Calculated properties

SnSi7C8 (space group P3m1), +2.4% biaxial strain in the (0001) plane
functional: r²SCAN
lattice parameter along the a axis: 3.214 Å
unit-cell edge length c: 20.54 Å
density ρ: 3.718 g cm⁻³
average nearest-neighbor distance: 1.901 Å
distance from carbon to the closest atom in its first coordination shell: 1.846 Å
maximum distance from C to its first-shell neighbors: 2.062 Å

Ca2SiO4 (space group P21/c), under uniaxial strain of -1.5% in the [100] direction
functional: rigid-ion Morse (force field)
cell volume per atom: 14 Å³/atom
experiment: unstrained Ca2SiO4 (P21/c): volume 12.32 Å³/atom (diffraction)

CsYTi2O6 (space group P4/mmm)
functional: SevenNet-0 (machine-learned potential)
lowest Γ-point phonon frequency excluding acoustic modes (imaginary reported as negative): -241.8 cm⁻¹

AsSbSTe2 (space group R3m)
functional: HSE06@PBE
calculated lowest direct bandgap: 0.425 eV